First-principles data

## LaMnO3 (P63/mmc)
r2SCAN+U results
average volume per atom: 14 Å^3/atom
measured: LaMnO3 (Pnma): volume = 12.24 Å³/atom (diffraction)

## monoclinic Co₂Ni₂Ir₅ (C2/m, monoclinic)
r2SCAN results
average volume per atom: 13 Å^3/atom